Computed values

Q: What does PET-OMat-S (machine-learned potential) give for intermetallic Ru2CoNiAl4 in R-3m?
A: The C44 is 100.9 GPa, the Poisson's ratio (Hill) is 0.256, the longitudinal sound velocity vl (polycrystalline) is 6.851 km s⁻¹, the polycrystalline transverse sound velocity is 3.923 km s⁻¹ and the Debye characteristic temperature from elastic data is 556.4 K.

Q: What does PET-OMat-S (machine-learned potential) give for the calcium bismuth oxide Ca4Bi2O in I4/mmm?
A: The C44 is 23.91 GPa, the Poisson's ratio (Hill) is 0.234, the longitudinal sound velocity vl (polycrystalline) is 3.972 km s⁻¹, the polycrystalline transverse sound velocity is 2.341 km s⁻¹ and the Debye characteristic temperature from elastic data is 257.3 K.

Task: estimate the PET-MAD-S 1.6 (machine-learned potential) result for B12PbGe in P4/mmm.
Answer: C44 16.57 GPa and Poisson's ratio (Hill) 0.341

Task: estimate the DFT (PBEsol) result for CdHgSe2 in P3m1 (remark: doubtful).
Answer: C44 11.78 GPa, Poisson's ratio (Hill) 0.380, longitudinal sound velocity vl (polycrystalline) 3.195 km s⁻¹, polycrystalline transverse sound velocity 1.406 km s⁻¹ and Debye characteristic temperature from elastic data 154.6 K

Task: estimate the PET-MAD-S 1.6 (machine-learned potential) result for TiSn3S7Te in R3m.
Answer: C44 26.65 GPa

Q: What does PET-OMat-S (machine-learned potential) give for Ni6Ge2Si in P-6?
A: The C44 is 92.26 GPa, the Poisson's ratio (Hill) is 0.337, the longitudinal sound velocity vl (polycrystalline) is 5.597 km s⁻¹, the polycrystalline transverse sound velocity is 2.776 km s⁻¹ and the Debye characteristic temperature from elastic data is 408.9 K.

Q: What does PET-OMAD-S (machine-learned potential) give for the yttrium scandium indium nitride YScInN3 in P3m1?
A: The C44 is 80.62 GPa, the Poisson's ratio (Hill) is 0.265, the longitudinal sound velocity vl (polycrystalline) is 6.946 km s⁻¹, the polycrystalline transverse sound velocity is 3.926 km s⁻¹ and the Debye characteristic temperature from elastic data is 558.1 K.

Task: estimate the MACE-MPA-0 (machine-learned potential) result for intermetallic NiRu in P4/mmm.
Answer: C44 159.8 GPa, Poisson's ratio (Hill) 0.307, longitudinal sound velocity vl (polycrystalline) 6.152 km s⁻¹, polycrystalline transverse sound velocity 3.243 km s⁻¹ and Debye characteristic temperature from elastic data 465.7 K

Task: estimate the PET-OMAD-S (machine-learned potential) result for Hg2SeTe in P-4m2.
Answer: C44 16.87 GPa, Poisson's ratio (Hill) 0.373, longitudinal sound velocity vl (polycrystalline) 2.785 km s⁻¹, polycrystalline transverse sound velocity 1.252 km s⁻¹ and Debye characteristic temperature from elastic data 132.8 K

Experimentally, MoC (hexagonal) has a Poisson's ratio of 0.204. Experimentally, MoC (phase not stated) has a Debye temperature of 620 K.
Q: What does AM05 give for cubic MoC?
A: The C44 is 121.7 GPa, the Poisson's ratio (Hill) is 0.295, the longitudinal sound velocity vl (polycrystalline) is 8.222 km s⁻¹, the polycrystalline transverse sound velocity is 4.437 km s⁻¹ and the Debye characteristic temperature from elastic data is 680.6 K.

Q: What does PET-OMat-S (machine-learned potential) give for PbVCSn in P3m1?
A: The C44 is 21.38 GPa, the Poisson's ratio (Hill) is 0.306, the longitudinal sound velocity vl (polycrystalline) is 3.656 km s⁻¹, the polycrystalline transverse sound velocity is 1.932 km s⁻¹ and the Debye characteristic temperature from elastic data is 231.7 K.

Q: What does Stillinger-Weber (force field) give for Zn2Hg4S3Te3 in P3m1?
A: The C44 is 17.26 GPa.

Task: estimate the MACE-MPA-0 (machine-learned potential) result for Ba2SbNbO6 in P4/mmm.
Answer: C44 43.99 GPa

Measurements on Pd (Fm-3m) find a Poisson's ratio of 0.39 (polycrystal, 295 K) and a transverse speed of sound of 1.958 km/s (298 K, quasi-isotropic). Measurements on Pd (fcc, Fm-3m) find a longitudinal speed of sound of 4540 m/s, or 4.54 km/s (293 K). Measurements on Pd (phase not stated) find a Debye temperature of 274 K (calorimetric, from low-temperature heat capacity).
Task: estimate the MACE-MPA-0 (machine-learned potential) result for dhcp Pd in P63/mmc.
Answer: C44 40.18 GPa, Poisson's ratio (Hill) 0.353, longitudinal sound velocity vl (polycrystalline) 4.231 km s⁻¹, polycrystalline transverse sound velocity 2.017 km s⁻¹ and Debye characteristic temperature from elastic data 270.6 K

Task: estimate the PET-OMAD-S (machine-learned potential) result for YSc3Sb4 in R-3m.
Answer: C44 54.66 GPa, Poisson's ratio (Hill) 0.268, longitudinal sound velocity vl (polycrystalline) 4.459 km s⁻¹, polycrystalline transverse sound velocity 2.509 km s⁻¹ and Debye characteristic temperature from elastic data 282.6 K

Task: estimate the PET-OMAD-S (machine-learned potential) result for Ge3Si7 in R3m.
Answer: C44 41.80 GPa

Task: estimate the MACE-MPA-0+D3(BJ) (machine-learned potential) result for GaAlNP in P3m1.
Answer: C44 36.28 GPa, Poisson's ratio (Hill) 0.308, Vickers hardness HV from an empirical formula 6.182 GPa, longitudinal sound velocity vl (polycrystalline) 6.197 km s⁻¹, polycrystalline transverse sound velocity 3.263 km s⁻¹ and Debye characteristic temperature from elastic data 437.6 K

Task: estimate the SevenNet-l3i5 (machine-learned potential) result for the yttrium gallium aluminum nitride Y2GaAlN4 in P3m1.
Answer: C44 24.01 GPa

Task: estimate the PET-MAD-S 1.6 (machine-learned potential) result for intermetallic La2Ag4MgIn in P4/mmm.
Answer: C44 4.91 GPa, Poisson's ratio (Hill) 0.454, longitudinal sound velocity vl (polycrystalline) 3.026 km s⁻¹, polycrystalline transverse sound velocity 0.877 km s⁻¹ and Debye characteristic temperature from elastic data 104.0 K

Q: What does SevenNet-l3i5 (machine-learned potential) give for the zirconium hafnium oxide Zr4HfO10 in R-3m?
A: The C44 is 140.7 GPa, the Poisson's ratio (Hill) is 0.320, the longitudinal sound velocity vl (polycrystalline) is 7.264 km s⁻¹, the polycrystalline transverse sound velocity is 3.736 km s⁻¹ and the Debye characteristic temperature from elastic data is 555.4 K.

In experiments on HgSe (F-43m), the Poisson's ratio is 0.361 (isotropic average of measured elastic constants).
Task: estimate the PET-OMAD-S+D3(BJ) (machine-learned potential) result for cinnabar-type HgSe in P3221.
Answer: C44 24.50 GPa and Poisson's ratio (Hill) 0.313

Task: estimate the MACE-MPA-0 (machine-learned potential) result for the tungsten rhenium oxide W2ReO9 in P-3m1.
Answer: C44 183.7 GPa, Poisson's ratio (Hill) 0.270, longitudinal sound velocity vl (polycrystalline) 7.179 km s⁻¹, polycrystalline transverse sound velocity 4.029 km s⁻¹ and Debye characteristic temperature from elastic data 552.3 K

Task: estimate the SevenNet-l3i5 (machine-learned potential) result for the strontium gallium niobium oxide Sr2GaNbO6 in P4/mmm.
Answer: C44 79.33 GPa

Task: estimate the PET-OMAD-S (machine-learned potential) result for BeCd2Se2Te in P3m1.
Answer: C44 16.70 GPa, Poisson's ratio (Hill) 0.335, longitudinal sound velocity vl (polycrystalline) 3.775 km s⁻¹, polycrystalline transverse sound velocity 1.881 km s⁻¹ and Debye characteristic temperature from elastic data 212.0 K

Task: estimate the MACE-MPA-0 (machine-learned potential) result for 3R-CuInO2.
Answer: C44 16.43 GPa, Poisson's ratio (Hill) 0.366, longitudinal sound velocity vl (polycrystalline) 4.999 km s⁻¹, polycrystalline transverse sound velocity 2.299 km s⁻¹ and Debye characteristic temperature from elastic data 316.9 K

Q: What does SevenNet-0 (machine-learned potential) give for LiMg5O3F5 in R3m?
A: The C44 is 33.90 GPa.

Task: estimate the DFT (PBEsol) result for Hg5SSe2Te2 in R3m (remark: doubtful).
Answer: C44 12.11 GPa, Poisson's ratio (Hill) 0.388, longitudinal sound velocity vl (polycrystalline) 2.815 km s⁻¹, polycrystalline transverse sound velocity 1.205 km s⁻¹ and Debye characteristic temperature from elastic data 130.0 K

Task: estimate the DFT (LDA) result for SnSi5 in P3m1.
Answer: C44 49.44 GPa, Poisson's ratio (Hill) 0.234, Vickers hardness HV from an empirical formula 8.164 GPa, longitudinal sound velocity vl (polycrystalline) 6.837 km s⁻¹, polycrystalline transverse sound velocity 4.030 km s⁻¹ and Debye characteristic temperature from elastic data 477.8 K

Q: What does MACE-MPA-0 (machine-learned potential) give for the mercury cadmium telluride Hg2CdTe3 in P3m1?
A: The C44 is 11.42 GPa, the Poisson's ratio (Hill) is 0.332, the longitudinal sound velocity vl (polycrystalline) is 2.833 km s⁻¹, the polycrystalline transverse sound velocity is 1.419 km s⁻¹ and the Debye characteristic temperature from elastic data is 142.3 K.

Q: What does DFT (PBEsol) give for L12 Pt3Ga?
A: The C44 is 112.4 GPa, the Poisson's ratio (Hill) is 0.332, the longitudinal sound velocity vl (polycrystalline) is 4.505 km s⁻¹, the polycrystalline transverse sound velocity is 2.261 km s⁻¹ and the Debye characteristic temperature from elastic data is 308.1 K.

Task: estimate the PET-OMat-S (machine-learned potential) result for InAlPSb in P3m1.
Answer: C44 19.41 GPa

Task: estimate the PET-OMAD-S (machine-learned potential) result for In3P2Sb in P3m1.
Answer: C44 22.77 GPa, Poisson's ratio (Hill) 0.303, Vickers hardness HV from an empirical formula 3.661 GPa, longitudinal sound velocity vl (polycrystalline) 4.074 km s⁻¹, polycrystalline transverse sound velocity 2.164 km s⁻¹ and Debye characteristic temperature from elastic data 236.4 K